compound & space group & system & method & remark & result & experiment \\
\hline
Mg$_{2}$GeS$_{4}$ & I$\bar{4}$2m & - & MACE-MPA-0 (machine-learned potential) & without LO-TO splitting & highest zone-center phonon 371 cm⁻¹ & - \\
Ru$_{2}$LaSiAs & I4mm & at 2 GPa & DFT (r2SCAN) & - & volume 18 Å³ per atom & - \\
Al$_{4}$InSbAs$_{4}$ & R3m & +1% biaxial strain in the (11-20) plane & DFT-LDA & without LO-TO splitting & highest zone-center phonon 373 cm⁻¹ & - \\
SnCu$_{2}$S$_{3}$ & Imm2 & -2% biaxial strain in the (001) plane & MACE-MPA-0 (machine-learned potential) & without LO-TO splitting & highest zone-center phonon 335 cm⁻¹ & - \\
SrZrAs2O8 & C2/m & - & TM & doubtful & hole mass (harmonic mean over directions) 4.002 m_e & - \\
ZnMgSeS & P1 & +1.2% biaxial strain in the (001) plane & DFT (r2SCAN) & - & energy relative to the unstrained cell 1.919 meV/atom; mean in-plane stress, positive in tension 1.151 GPa & - \\
FeCoScGe$_{2}$ & I$\bar{4}$m2 & -1.5% biaxial strain in the (001) plane & MACE-MPA-0 (machine-learned potential) & - & energy relative to the unstrained cell 2.348 meV/atom; mean in-plane stress, positive in tension -1.746 GPa & - \\
AuO & P4$_{2}$/mmc & - & RPA@r2SCAN & - & formation energy 0.2 eV per atom & - \\
L12 Mn$_{3}$Ge & Pm$\bar{3}$m & +1% biaxial strain in the (001) plane & PBEsol+SOC & - & magnetic moment 1.8 μB per atom & unstrained Mn3Ge (D0_22, I4/mmm): saturation moment per atom = 0.23 μB (298 K, composition Mn3.4Ge) \\
NaCdI3 & C2/m & - & N12-SX & - & computed smallest direct gap 2.986 eV & - \\
InRbPH & P6$_{3}$mc & - & DFT (PBEsol) & - & elastic Debye temperature 261.1 K & - \\
ZrPSe & Immm & - & DFT-LDA & - & formation energy -1.3 eV per atom & - \\
ordered Zr$_{0.5}$Ti$_{0.5}$Te$_{3}$ & Pm & - & HSE06+D3(BJ) & - & volume 26 Å³ per atom & - \\
zircon VLuO$_{4}$ & - & - & HSE06+BSE & doubtful & binding energy of the lowest direct exciton 1.039 eV; refractive index at 589 nm with excitons 2.198 & - \\
InAgSb & Fmmm & - & DFT (PBEsol) & - & computed band gap 0.0 eV & - \\
GaMoNbTi & P4mm & - & DFT (r2SCAN) & - & density of states within about 0.2 eV of the Fermi level 0.399 states/eV per atom; mean Fermi velocity 3.241 10⁵ m/s; Drude plasma energy (mean over directions) 2.931 eV; Drude plasma energy (in the basal plane) 2.901 eV; Drude plasma energy (along c) 2.991 eV; resistivity times mean free path, ρλ (mean over directions) 23.16 10⁻¹⁶ Ω m² & - \\
Ga$_{2}$NiY & R$\bar{3}$m & - & hybrid DFT (HSE06) & - & volume 18 Å³ per atom & Ga2NiY (Cmcm): volume = 17.18 Å³/atom (diffraction) \\
Na$_{2}$FrAsSe$_{4}$ & I$\bar{4}$2m & - & DFT (r2SCAN) & - & volume 33 Å³ per atom & - \\
CuBa$_{2}$O$_{3}$ & Immm & +0.5% uniaxial strain along [001] & PET-MAD-S 1.6 (machine-learned potential) & - & energy relative to the unstrained cell 0.151 meV/atom; uniaxial stress, positive in tension 0.563 GPa & - \\
GeSc$_{4}$STe$_{6}$ & P$\bar{3}$m1 & - & rVV10 & - & volume 29 Å³ per atom & - \\
PtNi$_{3}$Si$_{8}$ & Pm$\bar{3}$m & - & LAK & - & density of states within about 0.4 eV of the Fermi level 0.234 states/eV per atom & - \\
MgSO4 & I41/amd & - & PET-OMAD-S (machine-learned potential) & - & elastic constant C44 55.86 GPa; Poisson's ratio (Hill average) 0.278; longitudinal speed of sound in a polycrystal 6.994 km/s; transverse speed of sound in a polycrystal 3.880 km/s; elastic Debye temperature 593.5 K & - \\
SnPb$_{5}$S$_{6}$ & C2/m & - & ωB97X & - & computed band gap 4.5 eV & - \\
Ni$_{3}$CoMn$_{2}$Sc$_{2}$ & Fmmm & - & DFT (PBEsol) & doubtful: it relaxed to a cell whose proportions differ from the given one's by over 8% & density of states within about 0.2 eV of the Fermi level 0.569 states/eV per atom; spin polarisation near the Fermi level -48.75 %; shear modulus (Hill average) 55.14 GPa; Young's modulus (Hill average) 146.7 GPa; largest spin moment on one atom 3.400 μB; Poisson's ratio (Hill average) 0.330 & - \\
RuZrLiP & F$\bar{4}$3m & - & hybrid DFT (HSE06) & - & volume 14 Å³ per atom & - \\
In$_{2}$O$_{3}$ & C2/m & +3% uniaxial strain along [100] & hybrid DFT (HSE06) & - & computed band gap 2.2 eV & unstrained In2O3 (Ia-3): band gap = 2.8 eV (indirect) \\
ordered In$_{0.6}$Ga$_{0.4}$Bi & R3m & - & DFT (PBEsol) & - & volume 35 Å³ per atom & - \\
B$_{4}$P$_{3}$N & Imm2 & +2% biaxial strain in the (010) plane & DD-RSH-CAM & - & computed band gap 0.9 eV & - \\
In3Al2AsSb4 & R3m & -0.5% biaxial strain in the (0001) plane & DFT (PBEsol) & - & energy relative to the unstrained cell 0.500 meV/atom; mean in-plane stress, positive in tension -0.519 GPa & - \\
B1 TiC & - & +1% uniaxial strain along [110] & MS-B86bl & - & density of states within about 0.2 eV of the Fermi level 0.135 states/eV per atom; energy relative to the unstrained cell 1.209 meV/atom; uniaxial stress, positive in tension 4.244 GPa & - \\
TlK$_{3}$Sr$_{2}$O$_{4}$ & Cm & - & HSE06+D3(BJ) & - & hole mass (harmonic mean over directions) 2.067 m_e & - \\
NaSrTlCl6 & P312 & - & DFT (PBEsol) & - & elastic constant C33 19.00 GPa; elastic constant C44 5.58 GPa; Poisson's ratio (Hill average) 0.342; longitudinal speed of sound in a polycrystal 2.708 km/s; transverse speed of sound in a polycrystal 1.328 km/s; elastic Debye temperature 144.8 K & - \\